Q: What does r2SCAN give for Ni$_{3}$BaSi$_{2}$ (P6$_{3}$/mmc, no. 194)?
A: The volume per atom is 16.8 Å³/atom.

Q: What does r²SCAN+rVV10 give for TaRu$_{2}$Ge (I4/mmm, no. 139)?
A: The volume per atom is 14.6 Å³/atom.

Task: estimate the r2SCAN result for ScTi16Fe15 (Fm-3m).
Answer: volume per atom 13.8 Å³/atom

Q: What does HSEsol give for Zn$_{16}$GeSi$_{16}$Sb$_{31}$ (C2, no. 5)?
A: The volume per atom is 26.6 Å³/atom.

Q: What does r²SCAN+U give for CoLi$_{2}$Si$_{4}$O$_{10}$ (P2$_{1}$2$_{1}$2$_{1}$, no. 19)?
A: The volume per atom is 13.5 Å³/atom.

Task: estimate the r2SCAN result for Co$_{3}$HfSi$_{2}$ (C2/m, no. 12).
Answer: volume per atom 12.6 Å³/atom

Task: estimate the r2SCAN result for ReHfSi (P$\bar{6}$2m, no. 189).
Answer: volume per atom 15.6 Å³/atom

Task: estimate the r²SCAN-L result for Ca6Pd5 (C2/m).
Answer: volume per atom 25.7 Å³/atom

Q: What does r²SCAN+U give for Mo$_{4}$Gd$_{2}$O$_{15}$ (P$\bar{1}$, no. 2)?
A: The volume per atom is 15.2 Å³/atom.
Measurements on Mo4Gd2O15 (P-1) find a volume of 15.09 Å³/atom (296 K, diffraction).

Task: estimate the r2SCAN result for Rh$_{3}$Sb$_{2}$ (P$\bar{6}$m2, no. 187).
Answer: volume per atom 19.3 Å³/atom

Task: estimate the r2SCAN result for FeV$_{12}$Ge$_{3}$ (Pmmm, no. 47).
Answer: volume per atom 13.1 Å³/atom

Task: estimate the r2SCAN result for BaPd2Au3 (P6/mmm).
Answer: volume per atom 20.9 Å³/atom

Q: What does r2SCAN give for TiSc$_{2}$N$_{3}$ (I4/mmm, no. 139)?
A: The volume per atom is 10.7 Å³/atom.

Task: estimate the r2SCAN result for CrSc$_{16}$Ge$_{15}$O$_{56}$ (R$\bar{3}$m, no. 166).
Answer: volume per atom 10.1 Å³/atom

Task: estimate the r2SCAN result for Co$_{2}$Fe$_{8}$Si (C2/m, no. 12).
Answer: volume per atom 11.5 Å³/atom

Task: estimate the r2SCAN result for NaCaSi4 (R3m).
Answer: volume per atom 22.2 Å³/atom

Task: estimate the r2SCAN result for Cu6TaNbSe8 (F-43m).
Answer: volume per atom 22.7 Å³/atom

Q: What does r²SCAN+U give for Nd2NiMnO6 (P21/c)?
A: The volume per atom is 11.4 Å³/atom.

Q: What does r²SCAN+U give for V$_{4}$MgO$_{10}$ (P$\bar{1}$, no. 2)?
A: The volume per atom is 12.2 Å³/atom.

Q: What does r²SCANh give for BeHg$_{3}$Te$_{4}$ (P$\bar{4}$3m, no. 215)?
A: The volume per atom is 31.5 Å³/atom.

Task: estimate the r2SCAN result for Rb$_{2}$GeSe$_{3}$ (P$\bar{1}$, no. 2).
Answer: volume per atom 34.9 Å³/atom
In the lab, Rb2GeSe3 (C2/m) shows a volume of 33.99 Å³/atom (diffraction).

Q: What does r2SCAN give for NbMg$_{2}$N$_{3}$ (C2/c, no. 15)?
A: The volume per atom is 12.2 Å³/atom.

Task: estimate the HSE06+D3 result for SnAlAgTe$_{4}$ (I$\bar{4}$, no. 82).
Answer: volume per atom 31.2 Å³/atom

Q: What does r2SCAN give for MgSrF$_{4}$ (Cmc2$_{1}$, no. 36)?
A: The volume per atom is 13.3 Å³/atom.
In experiments on MgSrF4 (P21), the volume is 13.31 Å³/atom (298 K, diffraction).